Calculated properties

[PBEsol] Ba2AgAuBi2 (P-6m2), (11-20) surface, 5.0 Å film: calculated band gap = 0.92 eV
[r2SCAN+rVV10] rhombohedral SnHfO3 (R-3, no. 148): mean electron effective mass = 0.98 electron masses
[PET-OMAD-S+D3(BJ) (machine-learned potential)] monoclinic In3Se2S (Cm, no. 8): volume = 26.4 Å³ per atom
[r2SCAN] rhombohedral ordered In0.5Ga0.5P (R-3m, no. 166), v_In (q = 0), 28-atom simulation cell, with respect to the elemental phases: formation energy = 2.04 eV
[PBEsol] trigonal YIn2N3 (P-3m1, no. 164), v_N (q = 0) (next to 3 In and 3 Y), supercell size: 24 atoms (remark: doubtful: the moment doesn't fit the electron count, so bands are partly filled on this k-mesh): calculated widest gap near the Fermi level = 0.712 eV, calculated gap between filled and empty levels = 0.000 eV
[PBEsol] tetragonal Al3PSb2 (I-4m2, no. 119), Se_P, 1 out of 5: substitution energy = 0.29 eV
[PBEsol] rutile germania (P42/mnm, no. 136), (100) surface, 8.9 Å slab: electron affinity = 6.18 eV
[PBEsol] chalcopyrite silver thiogallate, (110) surface, 8.2 Å slab (remark: doubtful: it includes the strain energy of another functional's geometry): surface energy = 0.43 J/m²
[r2SCAN] orthorhombic disilicon dinitride oxide (Cmc21, no. 36), v_Si (q = 0), 30-atom simulation cell, with respect to the elemental phases: formation energy = 13.05 eV
[PBEsol] bcc molybdenum, (110) surface, 4.4 Å slab: work function = 4.47 eV [experiment: work function = 4.95 eV ((110) face)]
[AM05] cubic Sc4MgZnS8 (F-43m, no. 216), Zn_i (q = 0), supercell size: 28 atoms: calculated widest gap near the Fermi level = 0.774 eV, calculated gap between filled and empty levels = 0.000 eV
[HSE06@PBE] tetragonal NaGaTe2 (I4/mcm, no. 140), (101) surface, 15.5 Å slab: ionization potential = 5.25 eV